[PET-MAD-S 1.6+D3(BJ) (machine-learned potential)] CsNaMg2P2 [P4mm]: bulk modulus = 26 GPa
[DFT (LDA)] As1 Cl1 Te1 [P3m1]: volume = 25 Å³/atom
[PET-OMat-S (machine-learned potential)] Ta2WRh [Fm-3m]: volume = 17 Å³/atom
[PET-OMAD-S (machine-learned potential)] Mo3 Nb1 [P4/mmm]: elastic constant C44 = 63.21 GPa, Poisson's ratio (Hill average) = 0.344, longitudinal speed of sound in a polycrystal = 5.837 km/s, transverse speed of sound in a polycrystal = 2.847 km/s, elastic Debye temperature = 379.5 K
[HSE03] B4 Ti3 [Immm]: volume = 10 Å³/atom
[OFR2] La2PtGa [Amm2]: volume = 26 Å³/atom
[PET-OMat-S (machine-learned potential)] Cd4 S4 Se1 Zn1 [R3m], +1.2% biaxial strain in the (0001) plane: volume = 26 Å³/atom
[PET-OMat-S (machine-learned potential)] Heusler Co2MnGa [Fm-3m], +1% biaxial strain in the (111) plane (remark: without LO-TO splitting): highest zone-center phonon = 261 cm-1 [observed: Co2MnGa (Fm-3m): highest zone-centre phonon 260 cm⁻¹ (film, room-temperature infrared reflectance and transmittance)]
[DFT-HSE06] Au1 Ba2 Ca1 Sr1 [P4/mmm]: calculated band gap = 0.0 eV
[DFT-r2SCAN] C1 S1 Sc2 [R3m], +2% biaxial strain in the (0001) plane: lattice constant a = 3.499 Å, lattice constant c = 18.09 Å, density = 3.480 g/cm³, mean distance to the nearest neighbour = 2.439 Å, shortest distance from Sc to its first shell of neighbours = 2.348 Å, longest distance from Sc to its first shell of neighbours = 2.381 Å
[r²SCAN+rVV10] Ag1 Al1 Hg2 O4 [I-42m]: density of states within about 0.2 eV of the Fermi level = 0.256 states/eV per atom
[DFT-r2SCAN] Hf2AuCu [P4/mmm]: resistivity times mean free path, ρλ (in the basal plane) = 10.88 10⁻¹⁶ Ω m², resistivity times mean free path, ρλ (along c) = 10.27 10⁻¹⁶ Ω m²
[DFT-PBEsol] Hg1 S5 Sn4 [R-3m]: formation energy = -0.4 eV/atom
[optB88-vdW] Mo1 N1 [P6_3/mmc], +2.4% biaxial strain in the (10-10) plane, other dimensions held: density of states within about 0.2 eV of the Fermi level = 0.415 states/eV per atom
[DFT-r2SCAN] Ca1 O6 Ta2 [C2/m]: mean electronic relative permittivity = 3.712, long-wavelength refractive index (mean over directions) = 1.927
[PET-OMAD-S+D3(BJ) (machine-learned potential)] O4 Sc1 V1 [P2/c] (remark: without LO-TO splitting): highest zone-center phonon = 850 cm-1 [observed: O4 Sc1 V1 (I41/a): highest zone-centre phonon 826.1 cm⁻¹ (powder, Raman)]